ZrTaSnTe6 (P3m1, no. 156) was studied in rVV10 (remark: without LO-TO splitting), where its highest phonon wavenumber at q = 0 (without LO–TO splitting) equals 209 cm-1.
Within PBEsol, In5Al2P4As3 (R3m, no. 160) (+1.6% isotropic strain within the (0001) plane) (remark: without LO-TO splitting) is found to have a highest phonon wavenumber at q = 0 (without LO–TO splitting) of 424 cm-1.
Ba3Sc2Cu2O5S2 (I4/mmm, no. 139) was studied in HISS (remark: without LO-TO splitting), where its highest phonon wavenumber at q = 0 (without LO–TO splitting) equals 738 cm-1.
Within PET-OMat-S (machine-learned potential), WFe4 (I4/mmm, no. 139) (remark: without LO-TO splitting) is found to have a highest phonon wavenumber at q = 0 (without LO–TO splitting) of 286 cm-1.
Within optB88-vdW, 2H-WS2 (+6.75% shear deformation between [0001] and [1-100]) (remark: without LO-TO splitting) is found to have a highest phonon wavenumber at q = 0 (without LO–TO splitting) of 432 cm-1. As measured, WS2 (P63/mmc) has a highest zone-centre phonon of 438 cm⁻¹ (at 300 K, by infrared reflectance, on a pressed pellet).
SeO2 (P4_2/mbc, no. 135) was studied in HSE06+D3(BJ) (remark: without LO-TO splitting), where its highest phonon wavenumber at q = 0 (without LO–TO splitting) equals 973 cm-1.
Within MACE-MPA-0 (machine-learned potential), ZrTaNb2N4 (P3m1, no. 156) (remark: without LO-TO splitting) is found to have a highest phonon wavenumber at q = 0 (without LO–TO splitting) of 623 cm-1.
Hf5Hg (P4/mmm, no. 123) was studied in PBEsol (remark: without LO-TO splitting), where its highest phonon wavenumber at q = 0 (without LO–TO splitting) equals 140 cm-1.